DFT results

DFT (PBEsol) run on GaZnPS (space group R3m, No. 160), -0.5% (0001) biaxial strain finished: cell parameter a = 3.799 Å, lattice parameter c = 18.79 Å, density = 4.202 g/cm^3, nearest-neighbor distance averaged over all atoms = 2.327 Å, minimum first-shell coordination distance d_min of S = 2.339 Å, maximum distance from S to its first-shell neighbors = 2.349 Å
DFT (PBEsol) run on PdPt3GeSi3 (space group Pm, No. 6) finished: cell parameter a = 5.601 Å, unit-cell edge length b = 3.609 Å, lattice parameter c = 5.987 Å, density = 11.64 g/cm^3, nearest-neighbor distance averaged over all atoms = 2.437 Å, ∠(a, c) of the conventional cell = 90.16 deg
DFT (PBEsol) run on FeOsBi2I2 (space group P2/m) finished: cell parameter a = 5.815 Å, unit-cell edge length b = 3.795 Å, lattice parameter c = 6.484 Å, density = 10.69 g/cm^3, nearest-neighbor distance averaged over all atoms = 2.598 Å, ∠(a, c) of the conventional cell = 94.64 deg
DFT (PBEsol) run on KLaHfNbO6 (space group F-43m), at 2.5 GPa finished: cell parameter a = 8.053 Å, density = 6.937 g/cm^3, nearest-neighbor distance averaged over all atoms = 2.164 Å
DFT (PBE) run on Ni2PdCo2Fe5 (space group P4/mmm, No. 123), pressure: 4 GPa finished: cell parameter a = 2.959 Å, lattice parameter c = 13.51 Å, density = 8.715 g/cm^3, nearest-neighbor distance averaged over all atoms = 2.468 Å, minimum first-shell coordination distance d_min of Pd = 2.627 Å, maximum distance from Pd to its first-shell neighbors = 2.959 Å
DFT (LDA) run on SnZrBa2O6 (space group P4/mmm, No. 123) finished: cell parameter a = 5.825 Å, lattice parameter c = 4.149 Å, density = 6.849 g/cm^3, nearest-neighbor distance averaged over all atoms = 2.229 Å
DFT (PBE) run on Al3Ga2InN6 (space group Cm, No. 8), -2.4% (010) biaxial strain finished: cell parameter a = 11.64 Å, unit-cell edge length b = 3.277 Å, lattice parameter c = 7.476 Å, density = 5.057 g/cm^3, nearest-neighbor distance averaged over all atoms = 1.907 Å, minimum first-shell coordination distance d_min of Ga = 1.916 Å
DFT (PBEsol) run on NbTa3HfC5 (space group I4mm, No. 107) finished: cell parameter a = 3.165 Å, lattice parameter c = 22.35 Å, density = 12.97 g/cm^3, nearest-neighbor distance averaged over all atoms = 2.219 Å, minimum first-shell coordination distance d_min of Ta = 2.201 Å, maximum distance from Ta to its first-shell neighbors = 2.238 Å
DFT (r2SCAN) run on La2Na2Si3O10 (space group I4/mmm, No. 139) finished: cell parameter a = 3.527 Å, lattice parameter c = 29.37 Å, density = 5.162 g/cm^3, nearest-neighbor distance averaged over all atoms = 1.892 Å
DFT (PBEsol) run on GeSb2Se4 (space group I-4m2, No. 119), pressure: 4.5 GPa finished: cell parameter a = 5.536 Å, lattice parameter c = 10.85 Å, density = 6.313 g/cm^3, nearest-neighbor distance averaged over all atoms = 2.721 Å, minimum first-shell coordination distance d_min of Ge = 2.657 Å, maximum distance from Ge to its first-shell neighbors = 2.770 Å
DFT (PBEsol) run on hcp Ti finished: cell parameter a = 2.896 Å, lattice parameter c = 4.578 Å, density = 4.780 g/cm^3, nearest-neighbor distance averaged over all atoms = 2.835 Å, minimum first-shell coordination distance d_min of Ti = 2.835 Å, maximum distance from Ti to its first-shell neighbors = 2.896 Å; vs experimental value: a = 2.95, c = 4.688 Å (A3 (hcp)), density 4.5 g/cm³ (wire)
DFT (PBE) run on CdTe finished: cell parameter a = 6.618 Å, density = 5.499 g/cm^3, nearest-neighbor distance averaged over all atoms = 2.866 Å, minimum first-shell coordination distance d_min of Te = 2.866 Å, maximum distance from Te to its first-shell neighbors = 2.866 Å; vs experimental value: a = 6.477 Å, density 5.85 g/cm³ (polycrystal, hot-pressed)
rev-vdW-DF2 run on Si2SeCTe5 (space group P3m1, No. 156) finished: cell parameter a = 3.943 Å, lattice parameter c = 16.41 Å, density = 5.899 g/cm^3, nearest-neighbor distance averaged over all atoms = 2.727 Å, minimum first-shell coordination distance d_min of Te = 2.482 Å, maximum distance from Te to its first-shell neighbors = 3.010 Å
DFT (PBEsol) run on Ni3CoSi8 (space group C2/m, No. 12), [010] axis strained uniaxially by -0.5% finished: cell parameter a = 12.57 Å, unit-cell edge length b = 3.774 Å, lattice parameter c = 6.559 Å, density = 4.984 g/cm^3, nearest-neighbor distance averaged over all atoms = 2.300 Å, minimum first-shell coordination distance d_min of Ni = 2.303 Å
DFT (r2SCAN) run on MoNbTiSi6 (space group P2, No. 3), +1.5% (001) biaxial strain finished: cell parameter a = 4.779 Å, unit-cell edge length b = 6.604 Å, lattice parameter c = 4.715 Å, density = 5.237 g/cm^3, nearest-neighbor distance averaged over all atoms = 2.565 Å, minimum first-shell coordination distance d_min of Ti = 2.592 Å
DFT (PBEsol) run on Co3NiCu (space group R3m), +1.6% uniaxial strain along [0001] finished: cell parameter a = 2.446 Å, lattice parameter c = 30.88 Å, density = 9.311 g/cm^3, nearest-neighbor distance averaged over all atoms = 2.437 Å, minimum first-shell coordination distance d_min of Cu = 2.446 Å, maximum distance from Cu to its first-shell neighbors = 2.560 Å
DFT (PBE) run on AlB7N8 (space group Cm, No. 8) finished: cell parameter a = 11.54 Å, unit-cell edge length b = 2.628 Å, lattice parameter c = 8.752 Å, density = 3.433 g/cm^3, nearest-neighbor distance averaged over all atoms = 1.579 Å, ∠(a, c) of the conventional cell = 128.5 deg
DFT (PBEsol) run on Ni4YB (space group P6/mmm, No. 191), [11-20] axis strained uniaxially by -1.5% finished: cell parameter a = 4.910 Å, lattice parameter c = 6.900 Å, density = 7.785 g/cm^3, nearest-neighbor distance averaged over all atoms = 2.223 Å, minimum first-shell coordination distance d_min of Y = 2.805 Å, maximum distance from Y to its first-shell neighbors = 3.450 Å
DFT (PBE) run on Al7Fe4La3 (space group Immm, No. 71) finished: cell parameter a = 4.204 Å, unit-cell edge length b = 9.779 Å, lattice parameter c = 12.65 Å
rVV10 run on BN (space group Fmm2, No. 42) finished: cell parameter a = 2.518 Å, lattice parameter c = 4.355 Å, density = 2.264 g/cm^3, nearest-neighbor distance averaged over all atoms = 1.452 Å; vs experimental value: BN (cubic, zincblende, F-43m): density 3.48 g/cm³ (theoretical density)
rev-vdW-DF2 run on AlB2N3 (space group Cm, No. 8), +1.2% (001) biaxial strain finished: cell parameter a = 4.695 Å, unit-cell edge length b = 8.036 Å, lattice parameter c = 3.193 Å, density = 2.760 g/cm^3, nearest-neighbor distance averaged over all atoms = 1.533 Å, minimum first-shell coordination distance d_min of Al = 1.850 Å
PBE+U run on RbV3TaO9 (space group Pmn21) finished: cell parameter a = 3.884 Å, unit-cell edge length b = 6.356 Å, lattice parameter c = 15.07 Å
DFT (PBE) run on Cr3NiB2C (space group Cmcm) finished: cell parameter a = 3.038 Å, unit-cell edge length b = 7.824 Å, lattice parameter c = 10.05 Å
DFT (PBEsol) run on anti-K2NiF4-type Ba4As2O finished: cell parameter a = 5.152 Å, lattice parameter c = 17.13 Å, density = 5.222 g/cm^3, nearest-neighbor distance averaged over all atoms = 2.889 Å, minimum first-shell coordination distance d_min of O = 2.576 Å, maximum distance from O to its first-shell neighbors = 2.576 Å; vs experimental value: a = 5.125 Å